formula, space group, system, method, remark, E_form [eV atom⁻¹], measured
monoclinic O5 Sn1 W1, Pm, -, DFT (PBEsol), -, -1.83, -
monoclinic Cr2 Na1 S4, P2/m, -, MACE-MPA-0 (machine-learned potential), -, -0.78, -
triclinic Ge2 O8 Si1 Zr1, P-1, -, r2SCAN meta-GGA, doubtful: it includes the strain energy of another functional's geometry, -2.47, -
tetragonal Ce1 Co1 Fe1 Ge2, I-4m2, -, DFT (PBEsol), -, -0.57, -
orthorhombic Cd1 Pb1 Sn1, Fmmm, -, r2SCAN+rVV10, doubtful: it includes the strain energy of another functional's geometry, 0.10, -
cubic Mg4 O8 Sn1 Ti1, F-43m, -, DFT (PBEsol), -, -2.67, -
hexagonal N3 Ru1 Ta2, P-6, -, SCAN, doubtful: it includes the strain energy of another functional's geometry, -0.48, -
orthorhombic Ca1 O6 Sr1 Ti2, Amm2, -, r2SCAN meta-GGA, -, -3.42, -
InAl3O6, R3, -, PBEsol+D3(BJ), -, -2.78, -
orthorhombic Ge1 Ni1 Ru1 Si1, Pmn21, -, SevenNet-l3i5 (machine-learned potential), -, -0.45, -
cubic Ca1 Li1 Pb2, F-43m, -, MACE-MPA-0 (machine-learned potential), -, -0.25, -
Sc2InGaO6, R3, -, DFT (PBEsol), -, -2.68, -
trigonal Au2 Ge2 S5, P-3m1, -, PET-OMat-S (machine-learned potential), -, 0.05, -
Hf2ZrCN2, Imm2, -, DFT (PBEsol), doubtful: it includes the strain energy of another functional's geometry, -1.85, -
orthorhombic Ca2 Nb2 O7, Cmc21, -, SCAN, doubtful: it includes the strain energy of another functional's geometry, -3.26, Ca2 Nb2 O7 (P21): formation enthalpy = -3.153 eV/atom (298.15 K)
hexagonal Li1 Na1 S2, P-6m2, -, DFT (PBE), -, -0.86, -
orthorhombic Ga2 N1 P1, Pmc21, -, PET-MAD-S 1.6 (machine-learned potential), -, -0.41, -
CoBr2, P-3m1, spins ferromagnetic, DFT-LDA, -, -0.67, CoBr2 (P-3m1): formation enthalpy = -52.8 kcal/mol (298 K)
wurtzite BP, -, -, AM05, doubtful: it includes the strain energy of another functional's geometry, -0.42, "BP (cubic, F-43m): formation enthalpy = -29 kcal/mol, or -0.629 eV/atom (295 K, from violet phosphorus)"
trigonal Hf2 Pt2 S1 Se7, P3m1, -, MACE-MPA-0 (machine-learned potential), doubtful: it includes the strain energy of another functional's geometry, -0.88, -
orthorhombic Mn1 Na1 O4 Sc1, Imma, -, PBE+U, -, -2.62, -
monoclinic In1 N6 Sc4 Y1, Cm, -, DFT (PBEsol), -, -1.64, -
monoclinic Ga1 In1 S6 Sc2, Cm, -, DFT (PBE), -, -1.20, -
ZrHfN2, P4/mmm, -, r2SCAN meta-GGA, -, -1.98, -
hexagonal Mn8 Pb4 Y3, P63mc, -, DFT (PBE), -, 0.08, -
monoclinic Ag1 Cu3 Ru2 S6, C2/m, -, MS2, doubtful: it includes the strain energy of another functional's geometry, -0.03, -
monoclinic Ge1 In2 O7 Si1, Cm, -, DFT-LDA, doubtful: it includes the strain energy of another functional's geometry, -2.20, -
cubic Ge1 O3 Zr1, Pm-3m, -, MACE-MPA-0 (machine-learned potential), -, -2.09, -
hexagonal Ga2 Hf6 Mo1, P-62m, -, DFT (PBEsol), -, -0.25, -
In2TeS, Ima2, -, DFT-LDA, -, -0.38, -
Mg2Bi, P6/mmm, -, PET-OMat-S (machine-learned potential), -, 0.07, -
tetragonal Ca2 O6 Ti1 Zr1, I4/m, -, MACE-MPA-0 (machine-learned potential), -, -3.30, -